PET-MAD-S 1.6 (machine-learned potential) run on ordered Ta0.5Nb0.5Ru3 (P4/mmm), biaxially strained by +1.6% in the (001) plane finished: energy relative to the unstrained structure = 4.319 meV atom⁻¹, mean in-plane stress (negative in compression) = 2.985 GPa
DFT-PBEsol run on CuInO3 (R3m), -2.4% uniaxial strain along [0001] finished: DOS within ~0.2 eV of EF = 0.335 states/eV per atom, energy relative to the unstrained structure = 3.274 meV atom⁻¹, σ (uniaxial, tension positive) = -4.061 GPa
DFT-PBE run on hexagonal-diamond germanium, biaxially strained by -2% in the (0001) plane finished: cell length a = 3.983 Å, unit cell dimension c = 6.741 Å, ρ = 5.209 g cm⁻³, mean NN distance = 2.459 Å, min. Ge–1NN distance = 2.459 Å, first-shell Ge bond distance (max.) = 2.500 Å [experimental value: Ge (P63/mmc): a = 3.986, c = 6.577 Å (nanostructure, synchrotron X-ray diffraction); unstrained Ge (Fd-3m): density = 5.33 g/cm³ (300 K, intrinsic)]
DFT-PBE run on InAl3N2As2 (P3m1), P3m1 ordered phase, 28% dissimilar pairs finished: average volume per atom = 17.7 Å³/atom
WC run on Cd2BaP2 (P-3m1) finished: direction-averaged hole mass mh (harmonic mean) = 0.126 m_e
MACE-MPA-0 (machine-learned potential) run on HfSnO4 (I41md) (remark: without LO-TO splitting) finished: top zone-centre optical mode = 746 cm^-1
PBE0 run on zinc-blende boron phosphide (F-43m) finished: theoretical smallest valence-to-conduction band gap at the same k-point = 5.147 eV [experimental value: BP (F-43m): smallest direct gap = 4.25 eV (film, photo- and electroreflectance)]
MACE-MPA-0 (machine-learned potential) run on chromium tantalate (Cmmm) finished: average volume per atom = 11.3 Å³/atom